Q: What does DFT-r2SCAN give for CmC2 [Cmcm]?
A: The volume is 13 Å³/atom.

Task: estimate the DFT-r2SCAN result for C14 MoBe2 [P63/mmc].
Answer: bulk modulus 205 GPa

Q: What does DFT-r2SCAN give for Na5Cu5O6F2 [P21/m]?
A: The shear modulus is 36 GPa and the Young's modulus is 91 GPa.

Task: estimate the DFT-r2SCAN result for FePd6Pb2 [I4/mmm].
Answer: energy of formation -0.2 eV/atom

Q: What does r2SCAN, of the electrons alone, at long wavelengths give for monoclinic LaTaO4?
A: The birefringence is 0.051 and the refractive index is 2.174.

Q: What does DFT-r2SCAN give for AlTi4N4 [P6_3/mmc]?
A: The net moment is 0.0 μB/atom.

Task: estimate the DFT-r2SCAN result for the K2ZnSnO4(100) surface [I-4].
Answer: adsorption energy of whole H2 in r2SCAN -0.16 eV

Q: What does the study of a defect in DD-RSH-CAM (with r2SCAN's lattice and size correction) give for hydrogen at an interstitial site (H_i) in InAlO3 [P6_3/mmc]?
A: The defect's acceptor level by DD-RSH-CAM, above the valence-band top is 4.87 eV, the defect's deepest level by DD-RSH-CAM, from the nearer band edge is 0.71 eV, the interstitial hydrogen's donor level below the conduction-band bottom, by DD-RSH-CAM is 0.71 eV and the formation energy of interstitial H⁺ at the valence-band top, from H2 gas, by DD-RSH-CAM is -2.71 eV.

Q: What does r2SCAN+rVV10 give for TlPSeS2 [Immm]?
A: The density is 4.99 g/cm³, the energy above competing phases is 7 meV/atom and the cohesive energy is 3.31 eV/atom.

Task: estimate the r2SCAN+rVV10 result for Hf3Sn5O16 [C2].
Answer: energy of formation -2.6 eV/atom

Task: estimate the DFT-r2SCAN result for AgSbO3 [Pnn2].
Answer: volume 14 Å³/atom
Experiment gives AgSbO3 (Fd-3m) a volume of 13.44 Å³/atom (298 K, diffraction).

Q: What does DFT-r2SCAN give for Cs3In2Sb3 [Cmcm]?
A: The net moment is 0.0 μB/atom.

Task: estimate the DFT-r2SCAN result for Ho2ScRu2Si3 [C2/m].
Answer: volume 18 Å³/atom

Q: What does r2SCAN+rVV10 give for CsSc12Si2Te12 [P2_1/m]?
A: The shear modulus is 22 GPa and the Young's modulus is 56 GPa.

Task: estimate the DFT-r2SCAN result for Ca3Sc4O9 [C2/m].
Answer: volume 12 Å³/atom

Task: estimate the DFT-r2SCAN result for Ti4Pt2C3 [R-3m].
Answer: density 9.42 g/cm³, energy above competing phases 71 meV/atom, cohesive energy 6.78 eV/atom and states at Fermi level 0.34 per eV per atom